Calculated properties

With HSEsol, we obtain for Br4Cs2Pd (space group P4/mmm) a volume of 41.1 Å³ per atom.
Calculations on C2Cr2Mn (space group Pnma) with DFT (PBE) yield a volume of 8.6 Å³ per atom.
With r2SCAN+rVV10, we obtain for BiSI (space group F-43m) a volume of 36.7 Å³ per atom. In the lab, BiSI (Pnma) shows a volume of 29.62 Å³/atom (diffraction).
With r2SCAN meta-GGA, we obtain for Mn5Na6Se8 (space group C2) a volume of 25.2 Å³ per atom.
Calculations on Cu2Fe4Y (space group P4_2/mnm) with r2SCAN meta-GGA yield a volume of 14.7 Å³ per atom.
With DFT (PBE), we obtain for LiYSe2 (space group P63mc) a volume of 23.4 Å³ per atom.
With DFT (PBE), we obtain for CNb2 (space group P-3m1) a volume of 14.2 Å³ per atom.
With r2SCANh, we obtain for InLiMo2O8 (space group C2/c) a volume of 11.3 Å³ per atom. Experiment gives it a volume of 11.33 Å³/atom (diffraction).
Calculations on AlBCu2S4 (space group Pmn2_1) with DFT (PBE) yield a volume of 16.4 Å³ per atom.
Calculations on AsRbSr (space group P4/nmm) with r2SCAN+rVV10 yield a volume of 38.8 Å³ per atom.
With r2SCAN meta-GGA, we obtain for BaBrSb (space group Pnma) a volume of 36.2 Å³ per atom.
Calculations on La2PdTe3 (space group R3m) (spin polarisation off) with DFT (PBE) yield a volume of 35.8 Å³ per atom.